WTiZrTe6 [P-31c, no. 163] was studied in r2SCAN+rVV10, where its average volume per atom equals 27.7 Å³/atom.

Within HSE06 hybrid DFT, Ag3Pt [P6_3/mmc, no. 194] (P63/mmc symmetry prior to optimization) is found to have an average volume per atom of 18.6 Å³/atom.

AlFe2B2 MAB phase (+1.6% isotropic strain within the (001) plane) was studied in r2SCAN meta-GGA, where its density of states N(E) averaged over approximately EF ± 0.2 eV equals 0.191 states/eV per atom, its near-EF spin polarization equals 24.21 % and its maximum site-projected spin moment equals 1.566 μ_B. In the lab, unstrained AlFe2B2 (Cmmm) shows an ordered moment of 1.19 μB (powder, for Fe, 2 K, saturation magnetization per Fe atom).

Within r2SCAN meta-GGA, Bi2NaKRb4 [P-6m2, no. 187] is found to have a density ρ of 3.665 g/cm3, a mean nearest-neighbor separation of 3.677 angstrom, an a-axis lattice constant of 6.072 angstrom, a c-axis length of 11.66 angstrom and a Bi-site bond length averaged over the 11 nearest neighbours of 3.848 angstrom.

Zn3Si2GeP6 [C2] was studied in SevenNet-l3i5 (machine-learned potential), where its enthalpy of formation equals -0.28 eV atom⁻¹.

Within MS1, RaSiCl6 [R-3, no. 148] is found to have an enthalpy of formation of -1.62 eV atom⁻¹.

Pb3Cd3LaCe [P-4m2, no. 115] (-1.2% isotropic strain within the (100) plane) was studied in r2SCAN meta-GGA, where its c-axis length equals 9.455 angstrom, its density ρ equals 9.575 g/cm3, its mean nearest-neighbor separation equals 3.314 angstrom, its smallest first-neighbour distance of lead equals 3.296 angstrom, its longest Pb bond length in the first coordination shell equals 3.429 angstrom and its out-of-plane strain ε⊥ for the (100) orientation equals 1.217 %.

Within GGA-PBEsol, Al4N2PAs [Cm] is found to have an enthalpy of formation of -0.61 eV atom⁻¹.

Ta3Al [P4/mmm] was studied in r2SCAN meta-GGA, where its density ρ equals 13.62 g/cm3, its mean nearest-neighbor separation equals 2.826 angstrom, its a-axis lattice constant equals 3.390 angstrom, its c-axis length equals 6.047 angstrom and its average distance from the Ta site to its first coordination shell equals 2.849 angstrom.

Within PBEsol+SOC, Pd4Ge [P4/nbm, no. 125] (remark: doubtful) is found to have a density of states N(E) averaged over approximately EF ± 0.2 eV of 0.492 states/eV per atom.

Mo3Ru2Nb4 [P-3m1, no. 164] was studied in r2SCAN meta-GGA, where its density of states N(E) averaged over approximately EF ± 0.2 eV equals 0.627 states/eV per atom.

AgPS [Pnma, no. 62] was studied in GGA-PBEsol, where its enthalpy of formation equals -0.12 eV atom⁻¹.